Within r2SCAN+D4, monoclinic SiH2(NH2)I (space group C2/m, No. 12) is found to have a cell volume per atom of 15.0 Å³ per atom.
rhombohedral GeSbI2 (space group R-3m, No. 166) was studied in r2SCAN+rVV10, where its cell volume per atom equals 35.0 Å³ per atom.
orthorhombic LaPdSn (space group Pnma, No. 62) was studied in PBE, where its cell volume per atom equals 24.8 Å³ per atom.
orthorhombic MoN (space group Cmce, No. 64) was studied in r2SCAN, where its cell volume per atom equals 10.1 Å³ per atom. In experiments on MoN (P63mc), the volume is 10.01 Å³/atom (diffraction).